DFT results

HfZr2SnC4 (P3m1); r2SCAN; theoretical density: 6.746 g cm⁻³; mean nearest-neighbour distance: 2.186 Å; a-axis lattice constant: 3.606 Å; cell parameter along the c axis: 11.53 Å; average of the 4 shortest interatomic distances from the Sn site: 2.212 Å
Ba2AgAuO4 (C2/m); PBEsol; theoretical density: 7.687 g cm⁻³; mean nearest-neighbour distance: 2.190 Å; a-axis lattice constant: 7.577 Å; cell parameter along the b axis: 9.664 Å; cell parameter along the c axis: 3.797 Å; conventional unit-cell parameter β: 90.79 degrees
Ga2B2AsP3 (Pm); r2SCAN; theoretical density: 4.220 g cm⁻³; mean nearest-neighbour distance: 2.077 Å; a-axis lattice constant: 5.848 Å; cell parameter along the b axis: 3.532 Å; cell parameter along the c axis: 6.267 Å; conventional unit-cell parameter β: 90.17 degrees
Hg2SnGeAs4 (I-42m); r2SCAN; theoretical density: 6.862 g cm⁻³; mean nearest-neighbour distance: 2.539 Å; a-axis lattice constant: 5.927 Å; cell parameter along the c axis: 12.29 Å; avg. distance from Hg to its 4 NNs: 2.628 Å
Rb2InBr5 (P4/mmm); HSE06; theoretical density: 3.524 g cm⁻³; mean nearest-neighbour distance: 2.957 Å; a-axis lattice constant: 7.697 Å; cell parameter along the c axis: 5.450 Å; avg. distance from Rb to its 10 NNs: 3.851 Å
AuInTeSe (P1); r2SCAN; theoretical density: 7.190 g cm⁻³; mean nearest-neighbour distance: 2.571 Å; a-axis lattice constant: 4.505 Å; cell parameter along the b axis: 7.264 Å; cell parameter along the c axis: 7.394 Å; avg. distance from Te to its 3 NNs: 2.762 Å
Lu2ZnSb (Amm2); r2SCAN; theoretical density: 9.479 g cm⁻³; mean nearest-neighbour distance: 2.843 Å; a-axis lattice constant: 4.062 Å; cell parameter along the b axis: 4.242 Å; cell parameter along the c axis: 10.92 Å; average of the 7 shortest interatomic distances from the Lu site: 3.076 Å
NbPt2 (Immm); r2SCAN; theoretical density: 16.90 g cm⁻³; mean nearest-neighbour distance: 2.802 Å; a-axis lattice constant: 2.807 Å; cell parameter along the b axis: 3.970 Å; cell parameter along the c axis: 8.518 Å; average of the 12 shortest interatomic distances from the Pt site: 2.820 Å; vs measured: a = 2.801, b = 3.951, c = 8.459 Å (diffraction, on the paper's own axes)
MgNbCo2 (P4/mmm); r2SCAN; theoretical density: 6.730 g cm⁻³; mean nearest-neighbour distance: 2.617 Å; a-axis lattice constant: 3.051 Å; cell parameter along the c axis: 6.231 Å; average of the 12 shortest interatomic distances from the Co site: 2.772 Å
KLiPdO2 (C2/m); r2SCAN; theoretical density: 3.885 g cm⁻³; mean nearest-neighbour distance: 2.115 Å; a-axis lattice constant: 10.16 Å; cell parameter along the b axis: 5.588 Å; cell parameter along the c axis: 5.761 Å; conventional unit-cell parameter β: 105.4 degrees
PtSb2 (Pnnm); r2SCAN; theoretical density: 10.19 g cm⁻³; mean nearest-neighbour distance: 2.666 Å; a-axis lattice constant: 5.334 Å; cell parameter along the b axis: 6.508 Å; cell parameter along the c axis: 4.119 Å; average of the 6 shortest interatomic distances from the Pt site: 2.686 Å; vs measured: PtSb2 (geversite, Pa-3): density 10.97 g/cm³ (X-ray density)
ordered Mo0.5W0.5Te2 (P-3m1), m/n superlattice, m = 2, n = 2; r²SCAN+rVV10; theoretical density: 8.513 g cm⁻³; mean nearest-neighbour distance: 2.722 Å; a-axis lattice constant: 3.541 Å; cell parameter along the c axis: 28.40 Å; avg. distance from Mo to its 6 NNs: 2.720 Å; avg. distance from W to its 6 NNs: 2.723 Å
NaInSnO4 (I-4); r2SCAN; theoretical density: 4.202 g cm⁻³; mean nearest-neighbour distance: 2.025 Å; a-axis lattice constant: 5.251 Å; cell parameter along the c axis: 9.188 Å; average of the 4 shortest interatomic distances from the Sn site: 1.957 Å
Na2ScO6Cl (R-3); HSE06; theoretical density: 3.715 g cm⁻³; mean nearest-neighbour distance: 1.829 Å; a-axis lattice constant: 5.210 Å; cell parameter along the c axis: 12.69 Å; average of the 6 shortest interatomic distances from the Cl site: 1.642 Å
Rb2KIrF6 (Fm-3m); r2SCAN; theoretical density: 4.764 g cm⁻³; mean nearest-neighbour distance: 2.294 Å; a-axis lattice constant: 8.962 Å; average of the 6 shortest interatomic distances from the K site: 2.463 Å
MgZnSn2Se3Te (Cm); PBEsol; theoretical density: 5.404 g cm⁻³; mean nearest-neighbour distance: 2.616 Å; a-axis lattice constant: 14.83 Å; cell parameter along the b axis: 4.128 Å; cell parameter along the c axis: 7.119 Å; conventional unit-cell parameter β: 102.8 degrees